GGA-PBE gives BaFeSi4O10 [P4/ncc] a C33 of 90.3 GPa, a C44 of 16.5 GPa and a C66 of 39.7 GPa.
r2SCAN+rVV10 gives rhombohedral bismuth ferrite a C33 of 164 GPa, a C44 of 40.0 GPa and a C66 of 52.0 GPa. In the lab, BiFeO3 (R3c) shows a C44 of 40 GPa (by acoustic pump-probe spectroscopy, on a single crystal).
revPBE gives tetragonal YLF a C33 of 134 GPa, a C44 of 33.7 GPa and a C66 of 23.3 GPa. In the lab, it shows a C33 of 156 GPa (single crystal), a C44 of 40.6 GPa (ultrasonic) and a C66 of 17.7 GPa (ultrasonic).
AM05 predicts that Bi₂Ge₃O₉ [P6₃/m] has a C33 of 64.8 GPa, a C44 of 25.8 GPa and a C66 of 40.7 GPa.